We ran HSE06 on rhombohedral Ga₂BaAs₂ (R3̄m, no. 166) (remark: doubtful: it includes the strain energy of another functional's geometry) and found that its ΔHf is -0.7 eV per atom. We ran PBEsol on MoN2 (P-6m2) and found that its V/N is 9 Å^3/atom. When tetragonal Co₂CsP₂ (I4/mmm, no. 139) (+1.6% uniaxial strain along [001]) is calculated with HSE06, the V/N is 19 Å^3/atom. In experiments on Ga2ZnGeN4 (alloy, P63mc), the band gap is 3.02 eV. When tetragonal Ga₂ZnGeN₄ (I4̄2m, no. 121) is calculated with evGW0@PBEsol, the calculated direct band gap is 3.133 eV. Experimentally, InCuSSe (I-42d) has a band gap of 1.25 eV (powder, diffuse reflectance). When orthorhombic InCuSSe (I2₁2₁2₁, no. 24) is calculated with HSE06, the calculated VBM–CBM gap is 1.1 eV. We ran OFR2 on hexagonal NbHfAsP (P6̄m2, no. 187) and found that its electronic density of states near the Fermi level (within about 0.2 eV) is 0.445 states/eV per atom. We ran r2SCAN on tetragonal RhCaP (I4₁md, no. 109) and found that its intrinsic resistivity at 300 K is 67 micro-ohm cm. When tetragonal InHfSc₂C (P4/mmm, no. 123) is calculated with HISS+SOC (remark: without LO-TO splitting), the highest-frequency Γ mode without LO–TO splitting is 567 cm^-1.